| compound | space group | case | method | volume [Å³/atom] | experiment |
|---|---|---|---|---|---|
| NiAs-type scandium monotelluride | No. 194 | - | DFT-HSE06 | 25.3 | - |
| Ga3InSc4Sr4 | No. 107 | - | DFT-r2SCAN | 29.6 | - |
| Au5Sr | No. 216 | - | DFT-PBEsol | 19.8 | Au5Sr (P6/mmm): volume = 21.10 Å³/atom (diffraction) |
| MgCdO2 | R3m | - | DFT-r2SCAN | 14.0 | - |
| scandium orthoniobate | No. 14 | - | DFT-r2SCAN | 11.9 | - |
| CuLa2LiO2S2 | No. 115 | biaxially strained by -0.8% in the (100) plane | DFT-PBEsol | 16.3 | - |
| In2BiSbO8 | Immm | - | DFT-r2SCAN | 12.8 | - |
| Cu5Pt2Zn | No. 139 | - | r2SCAN+SOC | 12.7 | - |
| CNNb2Ta2 | No. 156 | biaxially strained by +1% in the (11-20) plane | PET-OMat-S (machine-learned potential) | 14.1 | - |
| Cu3Au-type Cu3Pt | - | [110] axis strained uniaxially by +1% | PET-OMAD-S (machine-learned potential) | 12.4 | - |
| BGaNP | No. 156 | under 2 GPa pressure | DFT-r2SCAN | 11.7 | - |
| Ag2HgSiTe4 | No. 121 | - | HSE12 | 31.5 | - |
| Pt2Mo-type VNi2 | Immm | - | PET-OMat-S (machine-learned potential) | 11.4 | volume = 11.57 Å³/atom (diffraction) |
| C4HfSi2Ta | No. 156 | - | MACE-MPA-0 (machine-learned potential) | 12.8 | - |
| V5Pd | Cmmm | - | DFT-PBEsol | 13.2 | - |
| AuK2LiS2 | No. 12 | - | SevenNet-l3i5 (machine-learned potential) | 30.3 | - |